crystal & symmetry & functional & result & lab value \\
\hline
Rb$_2$PdH$_4$ & P4$_2$/mnm & GW (G0W0@r2SCAN) & theoretical minimum direct band gap 5.50 eV; quasiparticle weight at the valence band maximum 0.77; spectral weight of the quasiparticle peak at the CBM 0.83; theoretical energy gap including spin-orbit interaction 5.46 eV; theoretical SOC-corrected minimum direct gap 5.46 eV & - \\
silver sulfide bromide & Cmcm & DFT-HSE06 & theoretical minimum direct band gap 1.36 eV; theoretical energy gap including spin-orbit interaction 1.30 eV & Ag3SBr (cubic anti-perovskite, Pm-3m): band gap = 0.97 eV (film, photothermal deflection spectroscopy) \\
Ni$_2$(SeO$_3$)F$_2$ & Pnma & DFT-HSE06 & theoretical minimum direct band gap 5.01 eV & - \\
K$_2$Cu$_2$NiF$_6$ & C2/m & r2SCAN+U & theoretical minimum direct band gap 1.36 eV & - \\
Pb2Gd2O7 & Fd-3m & DFT-r2SCAN & theoretical minimum direct band gap 1.47 eV; theoretical energy gap including spin-orbit interaction 1.45 eV & - \\
NaFe$_2$O$_3$ & P2$_1$/m & DFT-HSE06 & theoretical minimum direct band gap 2.44 eV & - \\
C$_{14}$H$_{10}$Cl$_2$N$_4$ & C2/c & r2SCAN+rVV10 & theoretical minimum direct band gap 2.61 eV & - \\
monoclinic hafnia & - & DFT-HSE06 & theoretical minimum direct band gap 5.76 eV; theoretical energy gap including spin-orbit interaction 5.69 eV; theoretical SOC-corrected minimum direct gap 5.76 eV & smallest direct gap = 5.61 eV (monoclinic, powder, 300 K, diffuse reflectance), band gap = 5.7 eV (monoclinic) \\